First-principles data

Formula & Symmetry & Functional & Result & measured \\
\hline
AgK$_2$S$_4$V & Fddd, no. 70 & vdW-DF3-opt2 & V/N 25 Å^3/atom & volume 26.18 Å³/atom (diffraction) \\
CaC2 & I4/mmm & optB86b-vdW & enthalpy of formation -0.1 eV atom⁻¹ & formation enthalpy -14.1 kcal/mol (tetragonal) \\
β-pyrochlore CsO$_6$Os$_2$ & - & vdW-DF3-opt2 & longitudinal sound speed 5.79 km/s; transverse sound velocity 3.36 km/s; Debye temperature (Θ$_D$) 453 K & Debye temperature 232 K (β-pyrochlore) \\
dodecacalcium hepta-aluminate (Ca$_{12}$Al$_{14}$O$_{33}$) & I$\bar{4}$, no. 82 & vdW-DF2 & V/N 15 Å^3/atom & - \\